compound  symmetry  case  method  remark  result  lab value
TaS2  R-3m  -  r2SCAN+rVV10  -  volume 19.9 Å³/atom  TaS2 (Fmm2): volume = 35.06 Å³/atom (diffraction)
Al2Mn5B2C  R-3m, #166  -  DFT-PBE  -  net moment 0.88 μB/atom  -
Ga2PbH2  P-3m1, #164  -  PET-OMat-S (machine-learned potential)  without LO-TO splitting  top optical phonon 1275 cm-1  -
NbSe2  -  sheet, -1.2% uniaxial strain in its plane, at right angles to a shortest lattice vector  revPBE  -  density of states within about 0.2 eV of the Fermi level 0.914 states/eV per atom; energy relative to the unstrained cell 1.255 meV/atom; uniaxial stress, positive in tension -0.889 N/m  -
NiCoFe2  P2/m, #10  -2% [010] uniaxial strain  DFT-PBEsol  -  calculated band gap 0.00 eV  -
ZrN  P6_3/mmc, #194  -  DFT-r2SCAN  -  volume 12.5 Å³/atom  ZrN (Fm-3m): volume = 11.99 Å³/atom (diffraction)
Sn2SSe  -  sheet  DFT-HSE06  -  ionization energy 4.45 eV  -
PbGe3Te4  Cmmm  -  DFT-PBE  -  volume 29.2 Å³/atom  -
GaBPAs  P3m1  -  PET-MAD-S 1.6 (machine-learned potential)  -  volume 16.8 Å³/atom  -
InGaN2  P3m1  +1% uniaxial strain along [0001]  DFT-PBE  -  volume 14.0 Å³/atom  -
CO2  P6_222, #180  external pressure of 6 GPa  HSEsol  -  calculated band gap 8.49 eV  -
PbCsBr2I  Amm2, #38  -  PET-OMAD-S+D3(BJ) (machine-learned potential)  -  energy of formation -1.40 eV/atom  -